Computed values

We ran PET-MAD-S 1.6 (machine-learned potential) on InGa2AsSb2 (P3m1) and found that its mean atomic volume is 28.7 Å³/atom. When CrMo (Cmmm) ((1,1) superlattice) is calculated with GGA-PBEsol, the mean atomic volume is 13.4 Å³/atom. When HgZnSSe (R3m) is calculated with Stillinger-Weber (force field), the mean atomic volume is 24.0 Å³/atom. When Ag2Li4BiSb (P4/mmm) ((1,1) superlattice) is calculated with GGA-PBE (remark: doubtful: the cells may differ in a second way, such as a distortion that only some of them made, so their differences needn't come from the stated change), the mean atomic volume is 18.8 Å³/atom. We ran GGA-PBE on Ta2MoCo (Fm-3m) and found that its mean atomic volume is 15.7 Å³/atom. We ran GGA-PBEsol on FeSeS (P2_12_12) ((2,2) superlattice) and found that its mean atomic volume is 14.5 Å³/atom. When SrEuTl4 (P-6m2) (1 + 1 superlattice) is calculated with PET-OMat-S (machine-learned potential), the mean atomic volume is 32.0 Å³/atom. We ran MACE-MPA-0 (machine-learned potential) on MgFeS2O8 (C2/m) ((1,1) superlattice) and found that its mean atomic volume is 12.1 Å³/atom. We ran GGA-PBEsol on Fe2Co2NiPt (P4mm) ((2,2) superlattice) and found that its mean atomic volume is 11.6 Å³/atom. We ran r2SCAN+rVV10 on CuAu-ordered Ga2PAs and found that its mean atomic volume is 21.3 Å³/atom. When Al3P2As (Cm) is calculated with MACE-MPA-0 (machine-learned potential), the mean atomic volume is 21.6 Å³/atom. When HfZrNbNiSi4 (P1) ((2,2) superlattice) is calculated with GGA-PBE, the mean atomic volume is 15.8 Å³/atom. When Ta2NbC3 (P-62m) is calculated with PET-OMat-S (machine-learned potential), the mean atomic volume is 11.7 Å³/atom. When Ni2AgCuSn4 (P2/m) is calculated with GGA-PBEsol, the mean atomic volume is 18.4 Å³/atom. When Hf2CN (P4/mmm) (3 + 3 superlattice) is calculated with GGA-PBE, the mean atomic volume is 12.1 Å³/atom. We ran r²SCAN on W2Re (Fmmm) and found that its mean atomic volume is 15.6 Å³/atom. We ran PBEsol+D3(BJ) on InGaPAs (Pmm2) ((1,1) superlattice) and found that its mean atomic volume is 23.8 Å³/atom. When CdZnSSe (P3m1) is calculated with MACE-MPA-0 (machine-learned potential), the mean atomic volume is 25.0 Å³/atom. When YNiCo (Imma) is calculated with GGA-PBEsol, the mean atomic volume is 14.6 Å³/atom. When hcp palladium (P6_3/mmc) is calculated with GGA-PBE, the mean atomic volume is 15.4 Å³/atom. When Pd (Fm-3m) is measured, the volume is 14.75 Å³/atom (diffraction). When B27 titanium monosilicide is calculated with GGA-PBEsol, the mean atomic volume is 14.5 Å³/atom. When GaAlN2 (I-42d) is calculated with PET-MAD-S 1.6 (machine-learned potential), the mean atomic volume is 10.9 Å³/atom. We ran GGA-PBE on SnPbSSe (P3m1) (1 + 1 superlattice) and found that its mean atomic volume is 29.1 Å³/atom. We ran LDA on ZrSnS4 (C2/m) and found that its mean atomic volume is 21.3 Å³/atom.